Formula  Symmetry  Case  Method  Calculated bandgap [eV]  experiment
1T-HfSe2  P-3m1  -  r²SCAN+rVV10  0.8  band gap 1.22 eV (CdI2-type layered hexagonal, single crystal, 300 K, optical absorption)
Ca3MgF8  Cmmm  -  r²SCAN+rVV10  7.1  -
In2CS  P3m1  +1% biaxial strain in the (0001) plane  HSE  0.5  -
ScCl3  P63/m  -  HSE03  4.3  -
ScCuOTe  Pmm2  -  GGA-PBE  0.0  -
ReMoO₆  Imma, orthorhombic  under an applied pressure of 4.5 GPa  r²SCAN  0.0  -
PdTa₂S₂Se₄  C2/m, monoclinic  (010) biaxial strain, ε = +2%  PBE+D3(BJ)  0.0  -
Mo₂S₂SeTe  P3m1, trigonal  -  HSE  0.8  -